DFT results

Compound	Symmetry	Case	Method	Remark	Ionization energy [eV]	lab value
CaC2-type barium peroxide	-	(001) slab, 10.1 Å thin film	LAK	-	4.70	-
Ga₂TeS	-	free-standing 2D crystal	DFT-r2SCAN	doubtful	5.66	-
monoclinic Hg₂SSe	Cm	(010) slab, 6.4 Å thin film	DFT-PBE	-	5.60	-
rhombohedral BaHfN₂	R3m	(11-20) slab, 9.1 Å thin film	DFT-HSE06	-	3.37	-
SnSiO4	P-421m	(100) surface, 8.9 Å film	DFT-PBE	-	7.37	-
tetragonal Ga₄AlN₅	I-4	(100) slab, 3.5 Å thin film	DFT-PBE	-	5.13	-
cubic boron arsenide	F-43m	(110) slab, 15.2 Å thin film	r2SCAN+D3(BJ)	-	5.29	-
monoclinic Ga₄TeSeS₂	Cm	free-standing 2D crystal, 1 monolayer	MS2	doubtful	5.68	-
trigonal Rb₂SnF₆ (rubidium hexafluorostannate)	P-3m1	(10-10) slab, 5.4 Å thin film	DFT (LDA)	-	7.21	-
3R-molybdenum disulfide	R3m	free-standing 2D crystal, 4-layer slab	DFT (LDA)	doubtful	5.28	MoS2 (2H monolayer, P63/mmc): ionisation energy = 6.02 eV (monolayer, UPS)
CuPt-ordered InGaP₂	-	(11-20) slab, 8.0 Å thin film	DFT-PBEsol	-	5.31	-
litharge (lead(II) oxide)	-	free-standing 2D crystal, 3-layer slab	rev-vdW-DF2	-	4.42	-
KNaH2	P4/mmm	(110) surface, 12.8 Å film	DFT-PBEsol	-	3.67	-
InSb₃Te₆	-	free-standing 2D crystal	DFT (LDA)	doubtful	5.14	-
BN (boron nitride)	-	(110)-oriented film, around 8 angstroms thick, outermost boron swapped out for aluminum	revPBE	-	2.63	-
tetragonal Hg₅Se₄Te	I-4m2	(100) slab, 8.8 Å thin film	DFT-HSE06	-	5.64	-
trigonal CdZnTe₂	P3m1	(11-20) slab, 6.7 Å thin film	HSE06@PBE	-	5.95	-
α-germanium telluride	-	(11-20) slab, 12.5 Å thin film	HSE06@PBE	-	4.82	-
1T-tin diselenide	P-3m1	free-standing 2D crystal, 2-layer slab	r2SCAN+rVV10	-	6.27	-
GeBi2Te4	-	sheet, under +1% of biaxial strain in its plane	DFT-PBEsol	-	5.22	-
monoclinic ZnSnPAs	Cc	(010) slab, 8.2 Å thin film	DFT-PBE	-	5.04	-
3R-MoSSe	-	free-standing 2D crystal, 3-layer slab	optB86b-vdW	doubtful	6.00	-
GeS	-	Sb substituting for S in a sheet, 6.25% Sb	DFT-HSE06	doubtful: the k-mesh, or the interpolation on it, may be too coarse	5.12	-
tetragonal tin monoxide	-	free-standing 2D crystal, 5-layer slab	PBE+D3(BJ)	-	4.17	SnO (P4/nmm): ionisation energy = 4.65 eV (film, p-type, measured in air, photoelectron spectroscopy in air)